{"formula": "SnRh₂Mg₄Si", "sg": "P6̄m2", "xc": "DFT (r2SCAN)", "bulk modulus K [GPa]": 95}
{"formula": "PdRhNb₂", "sg": "P4/mmm", "xc": "DFT (r2SCAN)", "n(Nb 4d) per atom summed over filled states": 4.2, "band center ε_4d − EF of occupied Nb states [eV]": -2.36, "n(Rh 4d) per atom summed over filled states": 8.1, "band center ε_4d − EF of occupied Rh states [eV]": -3.13, "n(Pd 4d) per atom summed over filled states": 9.2, "band center ε_4d − EF of occupied Pd states [eV]": -3.72}
{"formula": "TiGe", "sg": "Pnma", "xc": "DFT (r2SCAN)", "ωp [eV]": 2.02, "root mean square (RMS) electron velocity on the Fermi surface [×10⁵ m/s]": 3.53, "ρλ [×10⁻¹⁶ Ω m²]": 44.8, "minimum unscreened plasma frequency [eV]": 1.98, "ωp,max [eV]": 2.06, "ρλ along the most favorable axis [×10⁻¹⁶ Ω m²]": 43.7}
{"formula": "Ti₄SrO₈", "sg": "P1̄", "xc": "r2SCAN+U", "maximum sphere-projected spin moment [Bohr magnetons]": 0.64, "energy of the most stable non-altermagnetic spin configuration with respect to the most stable altermagnetic one [meV per magnetic atom]": -13}
{"formula": "InNb₄Ta", "sg": "C2/m", "xc": "DFT (r2SCAN)", "n(Ta 5d) per atom summed over filled states": 3.9, "band center ε_5d − EF of occupied Ta states [eV]": -1.80, "n(Nb 4d) per atom summed over filled states": 4.2, "band center ε_4d − EF of occupied Nb states [eV]": -1.81, "n(In 5s) per atom summed over filled states": 1.0, "band center ε_5s − EF of occupied In states [eV]": -6.47}
{"formula": "ZrLa₃As₄", "sg": "Cmmm", "xc": "r2SCAN+rVV10", "⟨V_Bader⟩(La) [Å^3]": 22.4, "⟨V_Bader⟩(Zr) [Å^3]": 16.0, "⟨V_Bader⟩(As) [Å^3]": 32.4}
{"formula": "Sr2HoIrO6", "sg": "C2/m", "xc": "DFT (r2SCAN)", "volume [Å^3/atom]": 13.7}
{"formula": "Al₂Zn₂Au₅", "sg": "C2/m", "xc": "DFT (r2SCAN)", "ωp [eV]": 7.01, "root mean square (RMS) electron velocity on the Fermi surface [×10⁵ m/s]": 11.1, "ρλ [×10⁻¹⁶ Ω m²]": 11.7, "minimum unscreened plasma frequency [eV]": 6.78, "ωp,max [eV]": 7.38, "ρλ along the most favorable axis [×10⁻¹⁶ Ω m²]": 10.8}
{"formula": "Ru₆FeTa₅", "sg": "Immm", "xc": "DFT (r2SCAN)", "C44 [GPa]": 102, "C55 [GPa]": 135, "C66 [GPa]": 88.8}
{"formula": "Cd₂Ag₂RbCl₇", "sg": "I4/mmm", "xc": "r2SCAN+rVV10", "n(Rb 4p) per atom summed over filled states": 6.0, "barycentre of the filled part of the Rb 4p band referenced to the valence band edge Ev [eV]": -10.31, "n(Ag 4d) per atom summed over filled states": 9.9, "barycentre of the filled part of the Ag 4d band referenced to the valence band edge Ev [eV]": -2.32, "n(Cd 4d) per atom summed over filled states": 10, "barycentre of the filled part of the Cd 4d band referenced to the valence band edge Ev [eV]": -8.34}
{"formula": "InCoSc₂", "sg": "P4/mmm", "xc": "DFT (r2SCAN)", "ωp [eV]": 4.03, "root mean square (RMS) electron velocity on the Fermi surface [×10⁵ m/s]": 5.21, "ρλ [×10⁻¹⁶ Ω m²]": 16.9, "minimum unscreened plasma frequency [eV]": 3.15, "ωp,max [eV]": 4.40, "ρλ along the most favorable axis [×10⁻¹⁶ Ω m²]": 14.0}
{"formula": "ZnPd₁₂Sc₃", "sg": "P4/mmm", "xc": "DFT (r2SCAN)", "n(Sc 3d) per atom summed over filled states": 1.7, "band center ε_3d − EF of occupied Sc states [eV]": -2.59, "n(Pd 4d) per atom summed over filled states": 9.4, "band center ε_4d − EF of occupied Pd states [eV]": -2.69, "n(Zn 3d) per atom summed over filled states": 10, "band center ε_3d − EF of occupied Zn states [eV]": -6.86}
{"formula": "dibismuth tritelluride", "sg": "C2/m", "xc": "r2SCAN+rVV10", "linear pressure coefficient of Eg [meV/GPa]": -167, "calculated volumetric deformation potential of the energy gap [eV]": 3.55, "calculated volume deformation potential of the minimum direct band gap [eV]": 2.94, "incompressibility K [GPa]": 21.2, "measured": "Bi2Te3 (R-3m): pressure slope of the gap = -20 meV/GPa; Bi2Te3 (alpha, rhombohedral tetradymite, R-3m): bulk modulus = 32.5 GPa"}
{"formula": "Ta₄CP₂", "sg": "P6̄2m", "xc": "DFT (r2SCAN)", "⟨V_Bader⟩(Ta) [Å^3]": 13.4, "⟨V_Bader⟩(C) [Å^3]": 11.2, "⟨V_Bader⟩(P) [Å^3]": 17.6}
{"formula": "Sn₂ZnBa₈", "sg": "C2/m", "xc": "DFT (r2SCAN)", "remark": "metallic, and in good metals electrons carry most of the heat", "Pugh's ratio B/G": 1.60, "P-wave velocity VP [km s⁻¹]": 2.46, "sound velocity vT (shear mode) [km s⁻¹]": 1.43, "mean acoustic wave velocity [km s⁻¹]": 1.59, "Debye temperature [K]": 132, "minimum phonon thermal conductivity [W m-1 K-1]": 0.23}
{"formula": "C₁₀H₁₂CuN₈S₂", "sg": "P2₁/c", "xc": "r2SCAN+rVV10", "n(Cu 3d) per atom summed over filled states": 9.3, "barycentre of the filled part of the Cu 3d band referenced to the valence band edge Ev [eV]": -2.55, "n(C 2p) per atom summed over filled states": 2.6, "barycentre of the filled part of the C 2p band referenced to the valence band edge Ev [eV]": -5.51, "n(N 2p) per atom summed over filled states": 3.5, "barycentre of the filled part of the N 2p band referenced to the valence band edge Ev [eV]": -4.95}
{"formula": "Ga₆Ni₂Zr₃", "sg": "Pmmn", "xc": "DFT (r2SCAN)", "average QTAIM charge of Zr [e]": 1.37, "average QTAIM charge of Ni [e]": -0.48, "average QTAIM charge of Ga [e]": -0.53}
{"formula": "Mn₃Y₃S₈", "sg": "R3̄m", "xc": "DFT (r2SCAN)", "formation energy per atom [eV per atom]": -1.71}
{"formula": "Mn₈Ta₃Hf", "sg": "P3m1", "xc": "DFT (r2SCAN)", "Hf spin moment magnitude (with SOC) [Bohr magnetons]": 0.20, "Ta spin moment magnitude (with SOC) [Bohr magnetons]": 0.22, "total spin magnetic moment with spin-orbit coupling [μB per formula unit]": 5.21}
{"formula": "BaCoSe₂O₆", "sg": "Pnma", "xc": "r2SCAN+U", "Vzz(Ba) [×10²¹ V/m²]": 13.6, "asymmetry parameter η of the Ba EFG tensor": 0.13, "magnitude of the Ba quadrupole coupling constant [MHz]": 77.5, "highest Ba NQR frequency [MHz]": 38.8, "Vzz(Co) [×10²¹ V/m²]": 9.53, "asymmetry parameter η of the Co EFG tensor": 0.43}
{"formula": "Rb2InPuCl6", "sg": "P21/c", "xc": "r2SCAN+rVV10", "net spin moment [μB/atom]": 0.50}
{"formula": "ZrNiAl5", "sg": "P4/mmm", "xc": "DFT (r2SCAN)", "Vzz(Zr) [×10²¹ V/m²]": -2.62, "asymmetry parameter η of the Zr EFG tensor": 0.00, "magnitude of the Zr quadrupole coupling constant [MHz]": 11.1, "highest Zr NQR frequency [MHz]": 3.34, "Vzz(Ni) [×10²¹ V/m²]": 1.54, "asymmetry parameter η of the Ni EFG tensor": 0.00}
{"formula": "Al₂CoMn", "sg": "P4/mmm", "xc": "DFT (r2SCAN)", "Mn 3d PDOS at EF (states/eV/Mn atom)": 0.66, "Co 3d PDOS at EF (states/eV/Co atom)": 0.35, "Al 3p PDOS at EF (states/eV/Al atom)": 0.11}
{"formula": "PtCo₈", "sg": "I4/mmm", "xc": "DFT (r2SCAN)", "remark": "metallic, and in good metals electrons carry most of the heat", "Pugh's ratio B/G": 1.98, "P-wave velocity VP [km s⁻¹]": 5.61, "sound velocity vT (shear mode) [km s⁻¹]": 3.08, "mean acoustic wave velocity [km s⁻¹]": 3.44, "Debye temperature [K]": 454, "minimum phonon thermal conductivity [W m-1 K-1]": 1.3}